1. Pd8Co2PtFe (Pm): HSE density of states within about 0.4 eV of the Fermi energy 0.430 states/eV per atom, DOS spin polarization near EF -35.90 %, largest local spin magnetic moment μ_spin 3.603 Bohr magnetons
2. TiTaNbCo (F-43m): r2SCAN+rVV10 formation energy from the elements -0.01 eV/atom
3. ZrSn (Cmcm): HSE12s computed energy band gap 0.00 eV
4. PbSnRh10 (Cmmm), superlattice with 1/1 periodicity: PET-OMat-S (machine-learned potential) V/N 15.3 Å³/atom
5. GeP, sheet, two layers, parallel, P over P: LDA bilayer binding energy 0.072 J/m2
6. HgP2 (P63/mmc): GGA-PBEsol formation energy from the elements 0.03 eV/atom
7. NbVRu4Zn2 (P4/mmm), 1 + 1 superlattice: PET-MAD-S 1.6 (machine-learned potential) bulk modulus K 198 GPa
8. PbPdS (Pca21): PBEsol+DMFT computed energy band gap 0.00 eV
9. ordered Sr0.5Ca0.5MgCu2 (P4/mmm), superlattice with 2/2 periodicity: PBEsol+D3 density of states within about 0.4 eV of the Fermi energy 0.430 states/eV per atom
10. Fe7ZrHf (Cm), superlattice with 1/1 periodicity: GGA-PBEsol total magnetic moment per atom 1.45 μB per atom
11. Pt4Ti (R-3m): HISS computed energy band gap 0.00 eV
12. Sn2Co4CuMn (P4/mmm), superlattice with 2/2 periodicity: HSE (remark: doubtful: it relaxed to a cell whose proportions differ from the given one's by over 8%) computed energy band gap 0.00 eV
13. GaCo3 (I4/mmm): GGA-PBEsol cell parameter a 3.618 angstrom, D_calc 9.200 g/cm^3, mean distance to the closest neighbouring atom 2.482 angstrom, average nearest-neighbor distance around Ga (CN = 12) 2.508 angstrom
14. SrC2 (C2/m): HSE V/N 19.4 Å³/atom [measured: SrC2 (I4/mmm): volume 19.09 Å³/atom (diffraction)]
15. ordered Sr0.5Ca0.5AgP (P-3m1): PET-OMAD-S (machine-learned potential) Hill shear modulus 37.12 GPa, Young's modulus (Voigt–Reuss–Hill average) 92.88 GPa, c11 145.2 GPa, c12 55.04 GPa, c13 32.83 GPa, c33 71.41 GPa
16. Sr2Au (Fm-3m): r²SCAN formation energy from the elements -0.53 eV/atom
17. PbSnIr (P4/nmm), superlattice with 1/1 periodicity: AM05 density of states within about 0.4 eV of the Fermi energy 0.439 states/eV per atom
18. Co2RuFeSc8 (P21212), superlattice with 2/2 periodicity: GGA-PBEsol formation energy from the elements -0.26 eV/atom
19. In2BPBi2 (I-4m2): GGA-PBEsol V/N 27.3 Å³/atom
20. PtAg2 (P-3m1): r²SCAN V/N 16.4 Å³/atom
21. Cu6PtPdMg4 (R-3m), superlattice with 1/1 periodicity: r²SCAN V/N 14.7 Å³/atom
22. Rh2PtTi4 (R-3m): r²SCAN formation energy from the elements -0.66 eV/atom
23. ZrNb2Mn (P4/mmm): LDA (remark: doubtful: it includes the strain energy of another functional's geometry) formation energy from the elements 0.05 eV/atom
24. Pd3Mo (I4/mmm): r²SCAN formation energy from the elements -0.03 eV/atom